V₂ReAl in P4₂/mmc by DFT-LDA => DOS within ~0.2 eV of EF 0.559 states/eV per atom
Nb₂MnIr₂NiAl₂ in P-4m2 by HSE06 hybrid DFT => ΔHf -0.5 eV atom⁻¹
GaAlAs2 in P63mc by r2SCAN meta-GGA (remark: doubtful) => DOS within ~0.2 eV of EF 0.067 states/eV per atom
niobium diarsenide in Pa-3 by MACE-MPA-0 (machine-learned potential) => volume per atom 22 Å^3/atom [measured: NbAs2 (C2/m): volume 18.01 Å³/atom (295 K, diffraction)]
ordered PtGe₀.₅Sn₀.₅ in Amm2 by HSE12 => DOS within ~0.4 eV of EF 0.311 states/eV per atom
KCrS2O8 in P-3 by HSE06 hybrid DFT => calculated bandgap 5.1 eV
SnSeHBr in R3m by r2SCAN+rVV10 => volume per atom 20 Å^3/atom
BeCuGaSe₃ in Cc, +1% biaxial (001) strain at constant perpendicular cell length by GLLB-SC => hole eff. mass (directional harmonic avg.) 0.403 mₑ
Mo₂Se in P-3m1, at the lattice parameters of Bi₂Se by r2SCAN+rVV10 => average nearest-neighbour interatomic distance 2.529 Å, d_avg (Mo site to first-shell neighbours) 2.665 Å
Ga4Al2PSb5 in P3m1 by DFT-LDA (remark: doubtful: it includes the strain energy of another functional's geometry) => ΔHf -0.2 eV atom⁻¹
MnO₄ in P2/m, ↑↓↑↓ spin stacking of (010) planes by r2SCAN+D3(BJ) (remark: doubtful: it includes the strain energy of another functional's geometry) => energy relative to the FM-initialized state 604.1 meV per Mn atom
potassium hexafluorobromate in R-3m by r2SCAN meta-GGA (remark: doubtful) => effective mass of electrons 3.15 mₑ
LiZn₂AlO₄ in I-42m by MACE-MPA-0 (machine-learned potential) => volume per atom 11 Å^3/atom
PtNi₃Ge₄ in Pm, ε_[010] = +4.5%, uniaxial by BLYP (remark: doubtful: it relaxed to a cell whose proportions differ from the given one's by over 8%) => calculated bandgap 0.0 eV
Mn₃Ni in Pm-3n by AM05 => DOS within ~0.2 eV of EF 1.357 states/eV per atom
Zn₆STe₅ in P3m1, -3% (10-10) biaxial strain by evGW0@r2SCAN => calculated direct band gap 1.662 eV